DFT results

## KMgAs (P4/nmm)
HSE results
computed band-gap energy: 1.94 eV

## SrCu2S2 (No. 141)
r²SCAN results
computed band-gap energy: 2.09 eV

## CrSi (P213), no spin
r²SCAN results
computed band-gap energy: 0.00 eV
measured: CrSi (P213): band gap 0 eV (metallic, no gap)

## CaTi2O5 (Pmmn)
HSE results
computed band-gap energy: 4.91 eV

## CaB2C2 (No. 140)
HSE results
computed band-gap energy: 0.99 eV

## Mg15CdZn16S32 (I-4m2)
r2SCANh results
computed band-gap energy: 3.77 eV

## LaGaOS2 (Pbcm)
DD-r2SCANH with spin-orbit coupling results
computed band-gap energy: 3.43 eV
measured: band gap 3.0 eV (diffuse reflectance)

## Zn4MnTe4S (I-4)
HSE results
computed band-gap energy: 2.52 eV

## β-Mg3As2
HSE results
computed band-gap energy: 1.53 eV
measured: Mg3As2 (cubic, Ia-3): band gap 2.6 eV

## ZnIn2SnAs4 (No. 121)
HSE06+D3 results
computed band-gap energy: 0.72 eV

## Ca16VSi7O32 (No. 1)
HSE results
computed band-gap energy: 3.03 eV

## Rb16Hg7ZnF32 (No. 47)
r2SCAN0 results
computed band-gap energy: 4.70 eV